UGa3 (Pm-3m): calculated and measured properties

Debye temperature
- expt.: 288 K (Cu3Au type, calorimetric, at 0 K, compacted powder)
- calculated, r2SCAN: 317 K

Formation energy
- expt.: -153 kJ/mol, or -0.397 eV/atom (formation enthalpy, 298.15 K, liquid gallium solution calorimetry)
- calculated, LDA: -0.17 eV/atom
- calculated, MACE-MPA-0 (machine-learned potential): -0.243 eV/atom
- calculated, HSE06: -0.575 eV/atom
- calculated, PBEsol: -0.217 eV/atom
- calculated, r2SCAN: -0.397 eV/atom

Volume
- expt.: 19.16 Å³/atom (diffraction)
- calculated, PBEsol: 18.51 Å³/atom
- calculated, HISS: 19.42 Å³/atom
- calculated, r2SCAN: 19.27 Å³/atom
- calculated, MACE-MPA-0 (machine-learned potential): 19.7 Å³/atom
- calculated, LDA: 17.96 Å³/atom
- calculated, HSE06: 19.41 Å³/atom

Bulk modulus
- expt.: 99 GPa (AuCu3 type)
- calculated, r2SCAN: 92.5 GPa

Lattice constant a
- expt.: 4.256 Å (AuCu3 type)
- expt.: 4.248 Å (Cu3Au type)
- expt.: 4.247 Å (Cu3Au type)
- expt.: 4.26 Å (AuCu3-type cubic, quoted from earlier work)
- calculated, PBEsol: 4.198 Å

Band gap
- expt.: 0 eV (a metal, no gap)
- calculated, r²SCAN+SOC: 0.00 eV
- calculated, LDA: 0.00 eV
- calculated, PBEsol: 0.00 eV
- calculated, r2SCAN: 0.00 eV
- calculated, HSE06: 0.00 eV
- calculated, HISS: 0.00 eV